First-principles data

At the HSE06@PBE level, Al2PAs [R3m] (-2.4% biaxial strain in the (0001) plane) shows a computed minimum direct band gap of 2.877 eV.
At the DFT (PBE) level, lithium bismuthide (Li3Bi) [P6_3/mmc] (-1.6% strain applied along the [0001] axis) shows a directionally averaged hole effective mass (harmonic mean) of 0.242 m₀, an energy difference ΔE with respect to the unstrained lattice of 1.356 meV per atom and an applied uniaxial stress (σ > 0 for tension) of -1.110 GPa.
At the DFT (PBEsol) level, FeCuBr4 [Cmmm] shows a density of states N(E) averaged over approximately E_F ± 0.2 eV of 0.735 states/eV per atom and a spin polarization near the Fermi level of -18.34 %.
According to PET-MAD-S 1.6+D3(BJ) (machine-learned potential), Bi2Sb2SeTe5 [Cm] (remark: without LO-TO splitting) has a highest-frequency Γ mode without LO–TO splitting of 173 cm⁻¹.
According to PET-MAD-S 1.6 (machine-learned potential), Nb5ZrN6 [R32] (biaxial ε_∥ = +1.5%, (10-10) plane) has a volume per atom of 11.2 Å³/atom.
At the r2SCAN meta-GGA level, MoGa2O6 [P4_2/mnm] shows a directionally averaged hole effective mass (harmonic mean) of 1.709 m₀, a G_H of 103.8 GPa, an isotropic Young's modulus in the Voigt–Reuss–Hill (VRH) scheme of 269.2 GPa, an elastic tensor component C11 of 281.4 GPa and an elastic tensor component C12 of 190.1 GPa.
According to r2SCAN meta-GGA, CoLa2SrO5 [I4/mcm] has a highest spin moment of any atom of 2.520 μ_B.
At the DFT (PBEsol) level, V2Nb4C3N3 [P3m1] (biaxial ε_∥ = +1%, (11-20) plane) shows a lattice parameter along the a axis of 3.082 Å, a unit cell dimension c of 15.05 Å, a density of 7.465 g/cm^3, a nearest-neighbor distance averaged over all atoms of 2.138 Å, a shortest bond length from C to its first coordination sphere of 2.044 Å and a longest C–X distance (X = first-shell neighbor) of 2.244 Å.
According to r2SCAN+rVV10, Hf3S4Se2 [P-3m1] ([0001]–[1-100] shear strain: +0.75%) has a computed minimum direct band gap of 1.261 eV.
At the r2SCAN meta-GGA level, rock salt hafnium carbide [Fm-3m] (remark: without LO-TO splitting) shows a highest-frequency Γ mode without LO–TO splitting of 423 cm⁻¹.
At the DFT (PBEsol) level, W2NbSi6 [Fmmm] (+2% strain applied along the [001] axis) shows a longest W–X distance (X = first-shell neighbor) of 2.680 Å and an average transverse strain of -0.232 %.
At the DFT (PBEsol) level, ilmenite CdTiO3 [R-3] shows an ε(0) of 21.6. In experiments on it, the static permittivity is 27 (powder, in the basal plane, infrared reflectance).
According to rVV10, Ag3Ca3AsP2 [P-62m] (P-62m site ordering, fraction of unlike pairs = 44%) has a computed band gap E_g of 0.00 eV.
According to DFT (PBE), Zr2ScKO6 [Amm2] has a directionally averaged hole effective mass (harmonic mean) of 1.880 m₀.
At the DFT (PBE) level, PtHf3S8 [R-3m] (remark: without LO-TO splitting) shows a highest-frequency Γ mode without LO–TO splitting of 329 cm⁻¹.
According to HSE06@PBE, BaSrHf2O6 [Amm2] has a computed minimum direct band gap of 5.675 eV.
At the PBE+U level, Nb2ZnNi2O8 [C2/c] shows an E_form of -2.26 eV per atom.
According to DFT-LDA, ZnAlInO4 [R3m] has a computed band gap E_g of 1.81 eV.
At the SevenNet-0 (machine-learned potential) level, TaRuSr2O6 [P4/mmm] (biaxial ε_∥ = +0.8%, (001) plane) shows an energy difference ΔE with respect to the unstrained lattice of 1.600 meV per atom and a mean in-plane normal stress in the tension-positive convention of 2.407 GPa.
At the DFT (PBEsol) level, 33R-silicon carbide (-1.5% strain applied along the [11-20] axis) shows a volume per atom of 10.2 Å³/atom. In the lab, unstrained SiC (P3m1) shows a volume of 10.35 Å³/atom (diffraction).
At the DFT (PBE) level, ordered Al0.75In0.25N [P-43m] (4.5 GPa) shows a volume per atom of 11.5 Å³/atom.
At the DFT (PBE) level, lonsdaleite silicon shows a computed band gap E_g of 0.45 eV. Experimentally, it has a band gap of 1.2 eV (4-layer polytype, optical transmission).
At the r2SCAN+D3(BJ) level, SnCuO2 [P4/nmm] shows an E_form of -0.98 eV per atom.
According to DFT (PBE), Ga4NP3 [P-4m2] (remark: without LO-TO splitting) has a highest-frequency Γ mode without LO–TO splitting of 455 cm⁻¹.
According to rigid-ion Morse (force field), anatase-type ZrO2 [I41/amd] has a wavenumber of the lowest-lying optical phonon at the Brillouin zone centre (negative if imaginary) of 193.9 cm⁻¹.
At the r2SCAN+rVV10 level, palladium diselenide (PdSe2) [Pa-3] (biaxial ε_∥ = +3%, (010) plane) shows a density of states N(E) averaged over approximately E_F ± 0.4 eV of 0.553 states/eV per atom, an energy difference ΔE with respect to the unstrained lattice of 8.677 meV per atom and a mean in-plane normal stress in the tension-positive convention of 2.553 GPa.
At the DFT (PBE) level, ordered Si0.5Ge0.5 [P6_3/mmc] shows a volume per atom of 18.4 Å³/atom.
At the DFT (PBEsol) level, ordered Ge0.25Si0.75O2 [P2/m] shows an electron band mass of 0.45 m₀.
According to PW91, AlGaIn2O6 [P-6m2] has a directionally averaged hole effective mass (harmonic mean) of 1.818 m₀.
According to r2SCAN+rVV10, Ta2WCN2 [Amm2] (+1.5% uniaxial strain along [010]) has a volume per atom of 11.4 Å³/atom.
At the DFT (PBEsol) level, fluorite-type LaH2 [Fm-3m] shows an elastic tensor component C44 of 47.51 GPa, a VRH Poisson's ratio of 0.290, a longitudinal acoustic velocity (polycrystalline average) of 4.533 km s⁻¹, an isotropic aggregate V_S of 2.463 km s⁻¹ and a Debye temperature (elastic) of 334.8 K. Measurements on it find a Debye temperature of 243 K.
At the MACE-MPA-0 (machine-learned potential) level, hcp silver [P6_3/mmc] (hcp (A3) input geometry) shows a structural energy difference relative to the R-3m form of 0.47 meV per atom.